DFT results

GGA-PBEsol run on orthorhombic SnGe2Te3 (space group Immm) finished: cell volume per atom = 27.4 A^3/atom
GGA-PBEsol run on tetragonal NbNi9Ga2 (space group P4/mmm), ε_biax = +2% in the (001) plane finished: cell volume per atom = 11.4 A^3/atom
r2SCAN+D3(BJ) run on monoclinic TiSSe (space group P2/m) finished: cell volume per atom = 20.5 A^3/atom
GGA-PBEsol run on normal spinel MgGa2O4, at p = 1.5 GPa finished: cell volume per atom = 10.4 A^3/atom
LDA run on trigonal Sn2Ge3Si3 (space group P3m1) finished: cell volume per atom = 23.5 A^3/atom
rev-vdW-DF2 run on ScBN2 (space group Pmm2) finished: cell volume per atom = 10.9 A^3/atom
PET-OMat-S (machine-learned potential) run on rhombohedral FeCoSi4 (space group R-3m), under uniaxial strain of +1.2% in the [1-100] direction finished: cell volume per atom = 13.1 A^3/atom
r²SCAN run on orthorhombic Cu3AsSe2S2 (space group Cmm2) finished: cell volume per atom = 19.7 A^3/atom
PBE+U run on tetragonal Sr2MnSn2O7 (space group P-42_1m) finished: cell volume per atom = 17.7 A^3/atom
GGA-PBEsol run on tetragonal Nb2O5 (space group I4/mmm), at p = 2 GPa finished: cell volume per atom = 18.5 A^3/atom; vs expt.: Nb2O5 (C2/c) at ambient pressure: volume = 11.91 Å³/atom (diffraction)
GGA-PBEsol run on orthorhombic YbH2 (space group Pnma), under uniaxial strain of -2% in the [100] direction finished: cell volume per atom = 10.6 A^3/atom; vs expt.: unstrained YbH2 (Pnma): volume = 11.78 Å³/atom (diffraction)
PBE+D3(BJ) run on trigonal TiS2 (space group P-3m1), ε_biax = +1% in the (0001) plane finished: cell volume per atom = 18.2 A^3/atom; vs expt.: unstrained TiS2 (P-3m1): volume = 19.14 Å³/atom (diffraction)